Calculated properties

Ag2MgGeTe4 (space group I-42m), on the lattice of K2MgGeTe4 | DFT (PBEsol) (remark: without LO-TO splitting) | maximum zone-center phonon frequency (no LO-TO splitting): 229 cm^-1
triclinic KBiIn2I5Cl (space group No. 1) | PET-MAD-S 1.6 (machine-learned potential) (remark: without LO-TO splitting) | maximum zone-center phonon frequency (no LO-TO splitting): 183 cm^-1
BeHg4S3Te2 (space group R3m) | DFT (PBEsol) (remark: without LO-TO splitting) | maximum zone-center phonon frequency (no LO-TO splitting): 456 cm^-1
tetragonal Ba2VO4 (space group No. 139) | DFT (r2SCAN) (remark: without LO-TO splitting) | maximum zone-center phonon frequency (no LO-TO splitting): 558 cm^-1
monoclinic CaBiS3 (space group No. 12), keeping the CaBiSe3 lattice | DFT (PBEsol) (remark: without LO-TO splitting) | maximum zone-center phonon frequency (no LO-TO splitting): 402 cm^-1
trigonal Ti4NbS5Se5 (space group No. 156) | r²SCAN+rVV10 (remark: without LO-TO splitting) | maximum zone-center phonon frequency (no LO-TO splitting): 383 cm^-1
wurtzite zinc sulfide (space group No. 186), shear strain of +6.75% between the [1-100] and [0001] directions | Stillinger-Weber (force field) (remark: without LO-TO splitting) | maximum zone-center phonon frequency (no LO-TO splitting): 474 cm^-1; vs expt.: unstrained ZnS (F-43m): highest zone-centre phonon 276.9 cm⁻¹ (inelastic neutron scattering at room temperature)
hexagonal YAgO2 (space group No. 194), 4 GPa | DFT (PBEsol) (remark: without LO-TO splitting) | maximum zone-center phonon frequency (no LO-TO splitting): 678 cm^-1
Sc2PbSb (space group R-3m) | DFT (PBEsol) (remark: without LO-TO splitting) | maximum zone-center phonon frequency (no LO-TO splitting): 239 cm^-1
orthorhombic TaTi3C4 (space group No. 65) | PET-OMat-S (machine-learned potential) (remark: without LO-TO splitting) | maximum zone-center phonon frequency (no LO-TO splitting): 743 cm^-1
BaAgC2 (space group P4/mmm) | WC (remark: without LO-TO splitting) | maximum zone-center phonon frequency (no LO-TO splitting): 576 cm^-1
ScSb3Se3Te3 (space group Pm) | rVV10 (remark: without LO-TO splitting) | maximum zone-center phonon frequency (no LO-TO splitting): 212 cm^-1
orthorhombic BaReN3 (space group No. 63), keeping the BaMnN3 lattice | DFT (PBEsol) (remark: without LO-TO splitting) | maximum zone-center phonon frequency (no LO-TO splitting): 1383 cm^-1
Ti4B2PSe (space group P-6m2) | MACE-MPA-0 (machine-learned potential) (remark: without LO-TO splitting) | maximum zone-center phonon frequency (no LO-TO splitting): 402 cm^-1
triclinic LaYO4 (space group No. 1) | DFT (PBEsol) (remark: without LO-TO splitting) | maximum zone-center phonon frequency (no LO-TO splitting): 850 cm^-1
tetragonal PdPt5Cu2 (space group No. 139) | DFT (PBEsol) (remark: without LO-TO splitting) | maximum zone-center phonon frequency (no LO-TO splitting): 243 cm^-1
cubic LaAlF6 (space group No. 225) | DFT (r2SCAN) (remark: without LO-TO splitting) | maximum zone-center phonon frequency (no LO-TO splitting): 634 cm^-1
trigonal In3Ga3As2Sb4 (space group No. 156), keeping the In3Al3As2Sb4 lattice | DFT (r2SCAN) (remark: without LO-TO splitting) | maximum zone-center phonon frequency (no LO-TO splitting): 246 cm^-1
TaTiSi (space group Cmcm) | DFT (PBEsol) (remark: without LO-TO splitting) | maximum zone-center phonon frequency (no LO-TO splitting): 468 cm^-1
tetragonal LuScO2S (space group No. 99), keeping the LaScO2S lattice | DFT (r2SCAN) (remark: without LO-TO splitting) | maximum zone-center phonon frequency (no LO-TO splitting): 498 cm^-1
tetragonal Ti2Ru3Al (space group No. 123), biaxially strained by +3.6% in the (001) plane | hybrid DFT (HSE06) (remark: without LO-TO splitting) | maximum zone-center phonon frequency (no LO-TO splitting): 380 cm^-1
monoclinic ZnInGaGeN4 (space group No. 6), keeping the ZnInGaSnN4 lattice | DFT (PBEsol) (remark: without LO-TO splitting) | maximum zone-center phonon frequency (no LO-TO splitting): 660 cm^-1
LuTaP2 (space group P63/mmc) | SevenNet-0 (machine-learned potential) (remark: without LO-TO splitting) | maximum zone-center phonon frequency (no LO-TO splitting): 301 cm^-1
monoclinic TiTa2VC2 (space group No. 6) | DFT (PBEsol) (remark: without LO-TO splitting) | maximum zone-center phonon frequency (no LO-TO splitting): 756 cm^-1